First-principles data

rhombohedral MgGeO₃ (R32, #155); rigid-ion Morse (force field); bulk modulus: 197 GPa [experiment: MgGeO3 (ilmenite, R-3): bulk modulus = 187 GPa]
TaRu3 (Pm-3m), Au substituting for Ru, 1 in 24; DFT (PBEsol); density of states within about 0.4 eV of the Fermi level: 1.054 states/eV per atom
rhombohedral Ga₆BiPO₁₄ (R3m, #160); WC; mean electron mass: 0.50 electron masses
monoclinic BiSbSeTe₂ (Pm, #6), two-dimensional structure, 1 layer; r2SCAN+D3(BJ) (remark: doubtful); electron affinity: 4.61 eV
tetragonal Fe₂SSe (P4mm, #99); SevenNet-l3i5 (machine-learned potential) (remark: doubtful: it includes the strain energy of another functional's geometry); energy of formation: -0.41 eV per atom
rhombohedral Ga₅AlN₅P (R3, #146), Sn_Ga (site 2 of 3), 1 in 10; SevenNet-l3i5 (machine-learned potential); substitution energy: 2.03 eV
tetragonal GeSi₅N₈ (I4̄, #82), neutral Ge_Si (site 2 of 2), 28-atom cell, from the pure elements; PBE+D2 (remark: doubtful: it includes the strain energy of another functional's geometry); defect formation energy: 2.38 eV
monoclinic YNbO₄(001) slab (P2/c, #13), 10.5 Å film; PBE0@PBE; electron affinity: 2.53 eV
triclinic In₄Ga₂P₃As₃ (P1, #1), neutral As_P (site 3 of 3), 24-atom cell, from the pure elements; DFT (PBEsol); defect formation energy: -0.03 eV
trigonal Ge₃Si₃C₂ (P3m1, #156), neutral v_C (next to 3 Ge and 1 Si), 32-atom cell, from the pure elements; r2SCAN meta-GGA; defect formation energy: 0.11 eV
trigonal Cd₂STe (P3m1, #156), Sb_S, under +3% of biaxial strain in the (0001) plane (on the ordered crystal's own axes), 11.1% Sb; vdW-DF-C09; computed widest gap near the Fermi level: 0.271 eV; computed gap between filled and empty levels: 0.000 eV
tetragonal ScYN₂(110) slab (P4/mmm, #123), 7.0 Å film; DFT (PBE) (remark: doubtful: it includes the strain energy of another functional's geometry); surface energy: 0.92 J/m²